First-principles data

Crystal  Space group  System  lab value  Method  Result
GaIrRhZn  #216  -  -  AM05  near-Fermi-level density of states (DOS, window half-width ≈ 0.2 eV) 0.248 states/eV per atom; mean magnitude of the group velocity on the Fermi surface 9.008 10⁵ m/s
Se₂SnTa  #187  -  -  r²SCAN  lattice parameter a 3.437 Å; unit-cell edge length c 9.252 Å; calculated density 8.028 g/cm³; average nearest-neighbor distance 2.682 Å; Ta–neighbour distance averaged over the 6 closest atoms 2.589 Å
CsPZn  #194  -  -  HSE  computed lowest direct band-gap energy E_dir 1.417 eV
O₂SrZn  #166  -1.2% biaxial strain in the (0001) plane  O2SrZn (Pnma): band gap 3.95 eV (nanostructure, optical absorption edge)  HSE  computed bandgap energy 3.8 eV
LiI  P63mc  -  LiI (P63mc): optical gap 6.12 eV (film, exciton spectrum)  HSE  computed lowest direct band-gap energy E_dir 5.404 eV
ordered W₀.₇₅Mo₀.₂₅  #166  -  -  SOGGA  near-Fermi-level density of states (DOS, window half-width ≈ 0.4 eV) 0.514 states/eV per atom
Ba3Sr3As4P2  P-62m  -  -  GGA-PBEsol  computed bandgap energy 0.2 eV
Ca₃F₂Sn  #63  +1.6% biaxial strain in the (001) plane  -  r²SCAN+D3(BJ)  total (electronic + ionic) dielectric constant 21
MgNa₂STe₂Zn  #8  -  -  DSH+SOC  computed lowest direct band-gap energy E_dir 3.259 eV
CoRhScSi₂  #119  -  -  rSCAN  atomic volume 14 Å³/atom
C₆MoSi₄Ta  #156  -  -  r²SCAN  min. optical phonon freq. at Γ (imag. as negative) 54.78 1/cm
AuCuSi₂Sr  #119  +1.6% uniaxial strain along [001], other dimensions held  -  r²SCAN  near-Fermi-level density of states (DOS, window half-width ≈ 0.2 eV) 0.298 states/eV per atom; energy difference ΔE with respect to the unstrained lattice 2.452 meV atom⁻¹; uniaxial stress (tension positive) 2.638 GPa
Ca₂O₆ScW  #12  -  -  r²SCAN+D3(BJ)-ATM  near-Fermi-level density of states (DOS, window half-width ≈ 0.4 eV) 0.372 states/eV per atom
ordered ZnS₀.₆Se₀.₂Te₀.₂  #160  -  -  r²SCANh+SOC  computed lowest direct band-gap energy E_dir 1.014 eV
cubic Laves phase Cr₂Ti  -  +0.5% uniaxial strain along [111]  unstrained Cr2Ti (face-centred cubic, low-temperature form, Fd-3m): a = 6.94 Å  r²SCAN  lattice parameter a 6.827 Å; calculated density 6.340 g/cm³; average nearest-neighbor distance 2.549 Å; minimum first-shell coordination distance d_min of Cr 2.408 Å; distance from Cr to its farthest first-shell neighbor 2.419 Å; average Poisson strain -0.158 %
Al₃SiSr  #107  -  -  r²SCAN  lattice parameter a 4.485 Å; unit-cell edge length c 10.56 Å; calculated density 3.075 g/cm³; average nearest-neighbor distance 2.743 Å